Na3OsO4(OH)2 (space group P21/m)
functional: r2SCAN meta-GGA
volume per atom: 11.4 Å^3/atom
measured: volume 11.71 Å³/atom (293 K, diffraction)

CsTiF4 (space group P4/mmm)
functional: r2SCAN meta-GGA
volume per atom: 17.6 Å^3/atom
measured: CsTiF4 (P4/nmm): volume 16.91 Å³/atom (diffraction)

Na4TiS4 (space group I-42m)
functional: r²SCAN+rVV10
volume per atom: 26.6 Å^3/atom

BaNi2Ge (space group Pmmn)
functional: r2SCAN meta-GGA
volume per atom: 20.5 Å^3/atom

Na2Ti3Cl8 (space group R3m)
functional: GGA-PBE
volume per atom: 22.2 Å^3/atom
measured: volume 22.04 Å³/atom (diffraction)

Li3NiMn2F12 (space group I41md)
functional: HSE06 hybrid DFT
volume per atom: 10.9 Å^3/atom

WTeO6 (space group R-3)
functional: r²SCAN+D4
volume per atom: 12.0 Å^3/atom

LiNiF4 (space group C2)
functional: r²SCAN+U
volume per atom: 10.4 Å^3/atom

YScSeS (space group P3m1)
functional: GGA-PBE
volume per atom: 21.2 Å^3/atom

MgCo7 (space group Fm-3m)
functional: r2SCAN meta-GGA
volume per atom: 11.4 Å^3/atom

LiAlSi2N4 (space group Pc)
functional: GGA-PBE
volume per atom: 9.9 Å^3/atom

LaSCl (space group Pnma)
functional: GGA-PBE
volume per atom: 25.3 Å^3/atom
measured: LaSCl (Pbcm): volume 28.01 Å³/atom (diffraction)

ZnMnWBr7 (space group C2)
functional: r²SCAN+U+rVV10
volume per atom: 29.8 Å^3/atom

Li2Mn2Hg13O3 (space group P2/m)
functional: r2SCAN meta-GGA
volume per atom: 21.0 Å^3/atom

LiCoSbO4 (space group Imma)
functional: r2SCAN meta-GGA
volume per atom: 11.0 Å^3/atom

TmPd3In2 (space group P-3m1)
functional: GGA-PBE
volume per atom: 18.8 Å^3/atom